DFT (PBEsol) predicts that VMo9As8 (P4/m) has a net magnetic moment of 0.0 μB/atom.

the study of adsorption in BEEF-vdW (on RPBE's structures) predicts that a (111)-oriented Ni6O8Zn surface (#225) (slab: large) has a spread of the adsorption energy of OH over BEEF-vdW's ensemble of 0.19 eV, a spread of the adsorption energy of OOH over BEEF-vdW's ensemble of 0.40 eV and a spread of the adsorption energy of OH less that of OOH over BEEF-vdW's ensemble of 0.21 eV.

HSE06 hybrid DFT predicts that fluorite-type magnesium fluoride (#225) has a theoretical band gap of 8.8 eV. As measured, MgF2 (P42/mnm) has an optical gap of 11.8 eV (single crystal).

DFT (PBEsol) gives A15 Mo3Al (Pm-3n) a formation energy of -0.2 eV/atom.

r2SCAN meta-GGA predicts that O4Pb3Ti8 (#12) has a net magnetic moment of 0.0 μB/atom.

r2SCAN meta-GGA gives a (011)-oriented AlFeRu2Sc2 surface (#63) a work function of 3.5 eV.

r2SCAN meta-GGA predicts that Co3Th (#166) has a largest atomic moment of 1.95 μB, a magnetisation of 0.00 T, a size of the spin polarisation at Fermi level of 0.00 % and a lead of parallel spins over the best other order of -26.8 meV per magnetic atom.

r2SCAN meta-GGA gives the (20-5) surface of Ta17C9N10 (C2/m) a surface energy of 1.6 J/m2.

r2SCAN meta-GGA predicts that O56PbSc16Si15 (#166) has a net magnetic moment of 0.0 μB/atom.

HSE06 hybrid DFT gives Ba2F7HMo2O5 (#2) a theoretical band gap of 5.0 eV.

r2SCAN meta-GGA predicts that a (11-22)-oriented ReW3Zr2 surface (#194) has a work function of 4.0 eV.

the study of adsorption in HSE06+D4 (starting from r2SCAN's structures) gives a (001)-oriented Ba4C9Sr2 surface (#12) an adsorption energy of O by HSE06+D4 of 0.07 eV, an adsorption energy of S by HSE06+D4 of -1.90 eV and an adsorption energy of O less that of S by HSE06+D4 of 1.96 eV.

DFT (PBEsol) gives B8Hf5PbSn (#156) a volume of 12 Å³/atom.

r2SCAN meta-GGA predicts that the (110) surface of B2 FeCo (Pm-3m) has a work function of 4.9 eV.

r2SCAN meta-GGA predicts that the (100) surface of Ti6Ge5 (Ibam) has a surface energy of 1.6 J/m2.

r2SCAN+rVV10 gives O11S2V2 (#5) (treated as non-magnetic) a volume of 12 Å³/atom. When O11S2V2 (P21/c) is measured, the volume is 13.47 Å³/atom (diffraction).

r2SCAN meta-GGA predicts that O40SeSi7Sr24 (#3) has a net magnetic moment of 0.0 μB/atom.

an optimally tuned hybrid (PBE-based, with a spin-orbit correction) gives As2Cd3In3PSe3 (#8) a theoretical excess of the least direct gap over the band gap, by the optimally tuned hybrid of 0.00 eV.

HSE06 hybrid DFT gives AgBi2O10TaTe2 (#2) a theoretical band gap of 3.7 eV.

r2SCAN meta-GGA gives AgCuO2 (#166) a shear modulus of 42 GPa and a Young's modulus of 114 GPa.

r2SCAN meta-GGA predicts that Bi2N2Zr3 (#166) has a density of 8.82 g/cm³, an energy above competing phases of 81 meV/atom, a cohesive energy of 5.65 eV/atom and a states at Fermi level of 0.34 per eV per atom.

r2SCAN+rVV10 predicts that Si6Ta2Ti (#63) has a bulk modulus of 158 GPa.

r2SCAN+rVV10 predicts that a (10-1)-oriented B7F64FeSb8 surface (#6) (remark: perhaps lowered by a distortion) has a surface energy of 0.2 J/m2.

r2SCAN meta-GGA predicts that Er4WN4 (P4/nmm) has a formation energy of -1.8 eV/atom.